Simulation summary

When a Cs₂CdGeTe₄(2 0 1) slab (No. 121) is calculated with r2SCAN+rVV10, the surface energy γ is 0.3 J/m2.
When Rb₄K₂O (No. 139) is calculated with r2SCAN, the volume per atom is 61 Å³ per atom.
We ran r2SCAN on Ag₃TaTe₄ (No. 215) and found that its magnetic moment is 0.0 μB/atom.
When AuVS₂ (No. 194) is calculated with r2SCAN, the largest site-resolved magnetic moment is 0.79 μ_B, the μ_0M is 0.00 T and the E(lowest non-FM order) − E(FM) is -18 meV per magnetic atom.
When NdTiTaO₆ (No. 33) is calculated with r2SCAN, the compression modulus is 188 GPa.
When K8Sr4Hg4BiSb3As4 (Pm) is calculated with HSE06, the calculated band gap E_g is 0.5 eV.
We ran r2SCAN+U+rVV10 on CdNiO3 (R-3) and found that its volume per atom is 11 Å³ per atom.
When CdGa₂GeN₄ (No. 31) is calculated with r2SCAN+rVV10, the shear modulus G is 92 GPa and the modulus of elasticity is 236 GPa.
We ran r2SCAN on CoNi8 (I4/mmm) and found that its shear modulus G is 111 GPa and its modulus of elasticity is 285 GPa.
We ran r2SCAN on ZnO (P42/mnm) (temperature: 300) and found that its c-axis κ_lat at 300 K from first-principles Boltzmann transport (r²SCAN) is 28.39 W m⁻¹ K⁻¹. When ZnO (P63mc) is measured, the thermal conductivity is 54 W/(m K) (single crystal, along c, 300 K).
We ran r2SCAN+rVV10 on CaHgPo₂ (No. 166) and found that its E_form is -0.7 eV per atom.
We ran r2SCAN on a MgMnSe₂(1 1 2) slab (No. 115) and found that its IP is 5.9 eV.
We ran r2SCAN+rVV10 on RuPt₂ (No. 129) and found that its E_form is 0.0 eV per atom.
We ran r2SCAN+rVV10 on ScZnSb (P4/nmm) and found that its E_form is -0.5 eV per atom.
We ran Ziman's formula (on r2SCAN's electron-phonon coupling, with PBEsol's spin-orbit correction) on Hf₃B₃N (No. 166) (spin-orbit: if heavy) and found that its r2SCAN phonon-limited temperature coefficient of resistivity α at 300 K with any correction for spin-orbit coupling is 0.441 % per K.
When CaB2O4 (C2/c) is calculated with r2SCAN, the volume per atom is 11 Å³ per atom. Experimentally, CaB2O4 (Pccn) has a volume of 10.35 Å³/atom (diffraction).
When ordered Ga₀.₅Al₀.₅I₂ (No. 52) is calculated with r2SCAN, the E_form is -0.6 eV per atom.
We ran r2SCAN+rVV10 on LiGa₄As₃Te₂ (No. 119) and found that its ρ_calc is 5.10 g/cc, its decomposition energy ΔE_d (compound minus competing phases) is 22 meV/atom and its cohesive energy of the solid is 3.32 eV per atom.
We ran optB86b-vdW on Ba₆O₅ (No. 123) and found that its volume per atom is 23 Å³ per atom.
We ran DD-RSH-CAM with spin-orbit coupling on PbZrTiSnO6 (R3m) and found that its calculated band gap E_g is 3.5 eV.
We ran r2SCAN on a ZnNi(BO₃)₂(112̄6) slab (No. 148) (no spin) and found that its surface energy γ is 1.9 J/m2.
When Cs2Tl8Al10HfGe9O40 (P-4) is calculated with HSE06, of the electrons alone, at long wavelengths, the birefringence is 0.036 and the RI is 1.637.
When Ba₂WO₅ (No. 36) is calculated with r2SCAN, the volume per atom is 18 Å³ per atom.
We ran r2SCAN on TaB₂ (No. 166) and found that its α²F-weighted log-average phonon energy from r2SCAN is 27.5 meV, its clean-limit London penetration depth (r2SCAN) is 41 nm, its ξ_clean (r²SCAN) is 204 nm, its relative spread of the superconducting gap Δ_k across the Fermi surface in r2SCAN is 68 % and its λ⟨ω²⟩ (r2SCAN) is 1207 meV².
We ran r2SCAN on AcTaO₄ (No. 14) and found that its ρ_calc is 9.34 g/cc, its decomposition energy ΔE_d (compound minus competing phases) is 33 meV/atom and its cohesive energy of the solid is 7.31 eV per atom.
We ran HSE06 on stannite CuZn₂GaS₄ and found that its calculated minimum direct band gap is 2.62 eV and its calculated band gap with SOC is 2.62 eV.
We ran r2SCAN on KNaTeS2 (Cmc21) and found that its optical dielectric constant calculated with r2SCAN is 6.51.
When the (11-1) surface of SrNiO3 (C2/m) (no spin) is calculated with r2SCAN+U+rVV10, the surface energy γ is 1.1 J/m2.
We ran HSE06 on GaSb3O6 (P21/c) and found that its calculated band gap E_g is 3.1 eV.
We ran rev-vdW-DF2 on Sn(NH₃)ICl (No. 2) and found that its E_form is -0.6 eV per atom.
When Sc₇Sb₉S₂₄ (No. 1) is calculated with r2SCANh, the volume per atom is 23 Å³ per atom.
We ran r2SCAN on Sc₄HO₃ (No. 221) and found that its magnetic moment is 0.1 μB/atom.